Calculated properties

Q: What does r²SCAN+rVV10 give for W2S3Se [Cm] (+1.2% biaxial strain in the (100) plane) (remark: doubtful)?
A: The effective mass of electrons is 0.47 mₑ.

Q: What does hybrid DFT (HSE06) give for rhombohedral MnCr2SnSe6 [R3] (in the unit cell of MnCr2GeSe6)?
A: The magnetic moment is 1.10 μ_B/atom.

Q: What does DFT (r2SCAN) give for cubic MgLaNi4 [F-43m]?
A: The density of states within about 0.2 eV of the Fermi energy is 0.900 states/eV per atom.

Q: What does EAM (force field) give for cubic Ag [Im-3m] (under 10 GPa pressure)?
A: The cell volume per atom is 15.8 A^3/atom.
Measurements on Ag (Fm-3m) at ambient pressure find a volume of 17.05 Å³/atom (293 K, diffraction).

Task: estimate the hybrid DFT (HSE06) result for trigonal InCuTiCl6 [P312] (-1.5% equibiaxial strain in (0001)).
Answer: lattice constant a 6.354 angstrom, cell length c 7.041 angstrom, crystallographic density Dx 2.961 g/cm^3, average nearest-neighbour interatomic distance 2.457 angstrom, minimum first-shell distance around Cu 2.528 angstrom and first-shell Cu bond distance (max.) 2.528 angstrom

Task: estimate the DFT (r2SCAN) result for orthorhombic Ir6LiAl5 [Cmmm] (uniaxially strained by +1.5% along [001]).
Answer: first-shell Li bond distance (max.) 2.594 angstrom and average Poisson strain -0.371 %

Q: What does r²SCAN+SOC give for tetragonal LaNiCoSn2 [P4/nmm]?
A: The density of states within about 0.2 eV of the Fermi energy is 0.704 states/eV per atom, the largest local magnetic moment (spin contribution) is 1.239 μB and the highest atom-resolved orbital moment mL in absolute value is 0.069 μB.

Q: What does DFT-PBEsol give for VFeRhPt [Pmmm] (at 6 GPa) (remark: doubtful)?
A: The density of states within about 0.2 eV of the Fermi energy is 0.613 states/eV per atom, the average Fermi velocity is 3.423 10⁵ m/s, the spin polarisation in the vicinity of the Fermi level is -41.82 %, the largest local magnetic moment (spin contribution) is 2.360 μB, the magnetocrystalline anisotropy energy E_MCA (positive favors an easy axis) is -0.618 meV per atom and the E_MCA/V (easy axis positive) is -7.720 MJ/m³.

Q: What does LAK give for tetragonal TiW2Mn [P4/nmm] (-1.2% equibiaxial strain in (001))?
A: The cell volume per atom is 14.8 A^3/atom.

Q: What does PET-OMAD-S (machine-learned potential) give for monoclinic In3GaP3Bi [Cm]?
A: The bulk elastic modulus is 55 GPa.

Task: estimate the PBE+U result for monoclinic K2Ta4V2O13 [C2/m].
Answer: magnetic moment 0.00 μ_B/atom

Task: estimate the BEEF-vdW result for triclinic C20H20F6O4PS12 [P-1] (under 6 GPa pressure).
Answer: cell volume per atom 10.0 A^3/atom
As measured, C20H20F6O4PS12 (P-1) at ambient pressure has a volume of 12.20 Å³/atom (293 K, diffraction).